r²SCAN+rVV10 run on hexagonal SiP [No. 194] finished: shear modulus μ = 28 GPa, Young's modulus = 69 GPa
r2SCAN run on triclinic Al5ZnMg5CsTe14 [No. 1] finished: formation energy per atom = -0.83 eV atom⁻¹
r2SCAN run on tetragonal Ga3Co [No. 136] finished: formation energy per atom = -0.19 eV atom⁻¹ [measured: formation enthalpy = -118 kJ/mol (give or take 0.023, by high-temperature direct synthesis calorimetry)]
anisotropic Eliashberg theory in r²SCAN run on hexagonal GaZnBa [No. 191], spin-orbit: if heavy finished: superconducting transition temperature from anisotropic Eliashberg theory in r2SCAN, including any correction for spin-orbit coupling = 1.3 K
r2SCAN run on wurtzite BeTe finished: optical dielectric constant calculated with r2SCAN = 6.83 [measured: BeTe (zinc blende, F-43m): electronic permittivity = 7 (298 K, infrared reflection)]
r2SCAN run on trigonal V3C8O6 [No. 162] finished: spectral width of the transparent region above the lowest plasmon frequency = 0.42 eV, hyperbolic bandwidth = 0.51 eV, C*ab = 8, CIELAB lightness = 47, red–green coordinate a* = -7, b* value = -4
r²SCANh run on Ti2VO6 [P42/m] finished: calculated smallest direct band-gap energy Eg,dir = 2.23 eV, ρ_calc = 4.37 g/cm3, formation energy with respect to competing phases = 19 meV per atom
r2SCAN run on triclinic Rh3Bi3O11 [No. 2] finished: formation energy per atom = -0.95 eV atom⁻¹
r²SCAN+rVV10, without spin-orbit coupling, at 300 K run on Si8BC8P [P3m1] finished: electron DOS mass = 0.80 m_e, hole DOS mass = 1.42 m_e
r2SCAN run on rhombohedral NbTaN3 [No. 148], (2-1-13) surface finished: surface energy γ = 1.73 J/m^2
r²SCAN+rVV10 run on BPH4 [Amm2] finished: ρ_calc = 1.27 g/cm3, atomisation energy per atom = 3.37 eV atom⁻¹
HSE06 run on cubic Tl2TeCl6 [No. 225] finished: calculated band gap = 3.10 eV